Benchmark for C3H6N8O3 (P21/c)

Volume
- calculated, r²SCAN+rVV10: 8.84 Å³/atom
- expt.: 9.21 Å³/atom (150 K, diffraction)